The (010) surface of LaF3 (Pmmn, No. 59) (top layer a half layer of F, then LaF, from the bulk band edges) was studied in r²SCAN, where its ionization potential equals 8.73 eV. Measurements on LaF3 (P-3c1) find an ionisation energy of 11.7 eV (film, ultraviolet photoemission threshold).